Calculated properties

Crystal & Symmetry & System & Method & Heat of formation [eV atom⁻¹] & measured \\
\hline
rhombohedral AlRbPCl$_{7}$ & R3 & - & PBE & -1.4 & - \\
monoclinic CrCoPr$_{2}$O$_{6}$ & P2$_{1}$/c & - & r²SCAN & -2.8 & - \\
LaSmSb & P4/nmm & - & r²SCAN & -1.0 & - \\
trigonal YLu$_{2}$O$_{3}$F$_{3}$ & P-3m1 & - & r²SCAN & -4.2 & - \\
triclinic BeMgLaH$_{7}$ & P1 & - & r2SCANh & -0.4 & - \\
tetragonal BeCN$_{2}$ & I-42d & - & PBE & -0.4 & - \\
trigonal O & P3$_{1}$21 & - & r2SCAN+D4 & 0.5 & - \\
Li3V3O8 & R-3m & - & r2SCAN+U & -2.4 & - \\
tetragonal PaCl$_{4}$F & I4/m & - & r²SCAN & -2.5 & - \\
Eu(NH$_2$)$_2$ & No. 141 & - & r²SCAN & -0.6 & - \\
rhombohedral Ni$_{4}$MgO$_{5}$ & R-3m & - & r2SCAN+U & -1.6 & - \\
LaLu3O6 & P21/m & - & r²SCAN & -3.8 & - \\
KMnFe4O8 & C2/m & - & r2SCAN+U & -1.7 & - \\
tetragonal RuTi$_{4}$B$_{2}$As & I4/mcm & - & r²SCAN & -0.9 & - \\
hexagonal Ga$_{3}$Ir$_{3}$MoTi$_{2}$ & P6$_{3}$/mmc & spin-paired calculation & PBE & -0.5 & - \\
rock-salt RbH & Fm-3m & - & HSE06 & -0.2 & formation enthalpy -52.3 kJ/mol (powder, tabulated standard enthalpy of formation) \\
monoclinic Ga$_{4}$Si$_{7}$Se$_{4}$ & C2 & - & PBE & -0.2 & - \\
triclinic Fe$_{3}$F$_{8}$ & P-1 & - & r2SCAN+U & -2.6 & - \\
rhombohedral Sn$_{3}$CaI$_{8}$ & R-3m & - & r2SCAN+rVV10 & -0.9 & - \\
tetragonal BeNi$_{4}$Si & P4/mmm & - & r²SCAN & -0.4 & - \\
triclinic N$_{2}$S$_{3}$As$_{2}$F$_{12}$ & P1 & - & r2SCAN+D4 & -1.6 & - \\
VOF & Pna21 & - & r2SCANh & -3.1 & - \\
tetragonal Cs$_{2}$GeBrF$_{5}$ & I4mm & - & r2SCAN+rVV10 & -2.7 & - \\
orthorhombic Bi$_{2}$ZnMgBa & Pnma & - & r2SCAN+D3 & -0.6 & - \\
Ta4SiH5 & P4/nmm & - & r²SCAN & -0.2 & - \\
cubic AcTlCs$_{2}$I$_{6}$ & Fm-3m & - & HSEsol & -1.5 & - \\
KTcO(AsO4) & C2/c & - & r²SCAN & -1.7 & - \\
rhombohedral Mn$_{5}$Sb$_{2}$O$_{12}$ & R-3 & - & r²SCAN & -1.8 & - \\
FeMo3O6 & Pc & - & r2SCAN+U & -1.8 & - \\
CaTi2Se4 & C2/m & - & r²SCAN & -1.6 & - \\
Pb4HgS5 & Amm2 & - & r2SCAN+rVV10 & -0.6 & - \\
WCoSi & Cmcm & - & r²SCAN & -0.4 & - \\